| formula | space group | system | method | remark | result | experimental value |
|---|---|---|---|---|---|---|
| Ti8C5 | R-3m, #166 | - | DFT (LDA) | - | density of states N(E) averaged over approximately E_F ± 0.4 eV 0.515 states/eV per atom | - |
| GaIn3Ag3Au | Amm2, #38 | -3% biaxial strain in the (010) plane, other dimensions held | AM05 | - | density of states N(E) averaged over approximately E_F ± 0.2 eV 0.295 states/eV per atom; E(ε) − E(0) 22.22 meV/atom; half-trace of the in-plane stress tensor (compression negative) -6.357 GPa | - |
| HfCoAgF7 | Cmcm, #63 | - | PBE+U | - | unit cell dimension a 6.613 Å; unit-cell edge length b 10.47 Å; cell length c 8.096 Å | - |
| GeAsO3 | Fm-3m | on the lattice of PbAsO3 | DFT-PBEsol | - | average nearest-neighbor distance ⟨d_NN⟩ 2.082 Å; average distance from the Ge site to its 12 nearest neighbors 2.799 Å | - |
| InBNAs | P-6m2, #187 | - | PET-MAD-S 1.6+D3(BJ) (machine-learned potential) | without LO-TO splitting | highest-frequency Γ mode without LO–TO splitting 731 cm-1 | - |
| Mn2OS | P21/m, #11 | -2.4% biaxial strain in the (100) plane | DFT-PBE | - | magnetization M 0.00 Bohr magnetons per atom | - |
| Sn3SeO6 | P-1 | - | HSE06@PBE | - | computed minimum direct band gap 2.887 eV | - |
| InGaS2 | P-6m2 | - | vdW-DF-cx | - | m_e* 0.16 m_e | - |
| Be3Cd3S5Se | P3m1, #156 | +2% uniaxial strain along [0001] | DFT-PBEsol | - | m_e* 0.22 m_e | - |
| alpha-GeTe | R3m, #160 | - | MACE-MPA-0 (machine-learned potential) | - | cell volume per atom 28.6 Å^3/atom | GeTe (Fm-3m): volume 27.16 Å³/atom (diffraction) |
| Ga2AlIn3N6 | P31m, #157 | - | GFN1-xTB (tight binding) | - | cell volume per atom 14.9 Å^3/atom | - |
| ordered Ga0.75Al0.25N | Pm, #6 | -2.25% biaxial strain in the (001) plane | HSE06@PBE | - | computed energy gap 3.66 eV | Ga0.75Al0.25N (alloy): optical gap 4.2 eV (film, nanostructure, 10 K, approximate absorption edge, waveguide layer in GaN quantum dot heterostructure, photoluminescence excitation) |
| Al2GaInSb4 | P3m1, #156 | -3% biaxial strain in the (0001) plane | PET-MAD-S 1.6 (machine-learned potential) | - | frequency of the lowest Γ-point optical mode (negative values denote imaginary frequencies) 30.89 cm-1 | - |
| TiSnBa2O6 | P4mm, #99 | +1.5% shear strain between [001] and [100] | SevenNet-0 (machine-learned potential) | - | E(ε) − E(0) 0.866 meV/atom; shearing stress (τ) 1.318 GPa | - |
| FePS3 | C2/m, #12 | - | HSEsol | - | largest on-site spin moment 3.551 Bohr magnetons | ordered moment 4.52 μB (monoclinic layered, single crystal, for Fe, 2 K, single-crystal neutron diffraction) |
| WSeTe | P63mc, #186 | +0.75% biaxial strain in the (0001) plane | PET-OMat-S+D3(BJ) (machine-learned potential) | - | E(ε) − E(0) 1.467 meV/atom; half-trace of the in-plane stress tensor (compression negative) 1.406 GPa | - |